PET-MAD-S 1.6+D3(BJ) (machine-learned potential) run on anatase TiO2 [I41/amd], +1% biaxial strain in the (001) plane finished: volume = 11.3 Å³/atom [experimental value: unstrained TiO2 (I41/amd): volume 11.37 Å³/atom (298 K, diffraction)]
r²SCAN run on bcc cesium finished: density of states within about 0.2 eV of the Fermi level = 1.170 states/eV per atom, mean Fermi velocity = 6.157 10⁵ m/s
PBE run on orthorhombic bismuth phosphate (BiPO₄) [Pbcn, No. 60] finished: density = 6.650 g/cm³, mean distance to the nearest neighbour = 1.711 Å, lattice constant a = 4.740 Å, lattice constant b = 12.15 Å, lattice constant c = 5.272 Å, mean distance from the P site to its 4 nearest neighbours = 1.562 Å [experimental value: BiPO4 (P21/m): density 6.323 g/cm³]
GFN1-xTB (tight binding) run on SnGe7 [Pmm2], +0.8% biaxial strain in the (001) plane finished: volume = 25.4 Å³/atom
PBEsol run on CsCl-type PdAl, under biaxial strain of +1% in the (110) plane, other dimensions fixed finished: density of states within about 0.2 eV of the Fermi level = 0.314 states/eV per atom, mean Fermi velocity = 10.60 10⁵ m/s, energy relative to the unstrained cell = 3.241 meV/atom, mean in-plane stress, positive in tension = 3.571 GPa
PBEsol run on tetragonal BaZrPb₆ [P4/mmm, No. 123] finished: density of states within about 0.2 eV of the Fermi level = 0.698 states/eV per atom
PET-OMat-S (machine-learned potential) run on monoclinic TaTi₃Ge₄Si₄ [C2, No. 5] finished: bulk modulus = 135 GPa
PBEsol run on rhombohedral ordered In₀.₅Ga₀.₅AlO₃ [R3, No. 146], +1.5% strain applied along the [112̄0] axis finished: volume = 9.8 Å³/atom
PBEsol run on SrBiS2F, sheet finished: computed band gap = 0.78 eV
HSE06@PBE run on monoclinic ordered Ge₀.₅Si₀.₅O₂ [C2, No. 5], +2.4% strain applied along the [100] axis finished: computed band gap = 5.53 eV
HSE06@PBE run on boron antimonide (BSb), 2D sheet finished: ionization potential = 4.64 eV
LDA run on GeBi2Sb2Se7 [P3m1], +1% biaxial strain in the (0001) plane finished: volume = 25.7 Å³/atom
LDA run on NiAs-type scandium monotelluride, (0001) biaxial strain, ε = +2% (remark: doubtful) finished: mean Fermi velocity = 3.374 10⁵ m/s
LDA run on monoclinic Ga₂AlSb₃ [C2/m, No. 12] finished: density of states within about 0.2 eV of the Fermi level = 0.363 states/eV per atom
PBEsol run on orthorhombic ThOs₂B₂ [Fddd, No. 70], (010) biaxial strain, ε = +0.5% finished: lowest optical phonon at the zone centre (negative if imaginary) = 57.53 cm⁻¹
PBE0@PBE run on orthorhombic ordered Mg₀.₅Zn₀.₅O [Pmc2₁, No. 26], -2% strain applied along the [100] axis finished: computed smallest direct gap = 4.606 eV [experimental value: Mg0.5Zn0.5O (alloy, P63mc): band gap 4.5 eV (film)]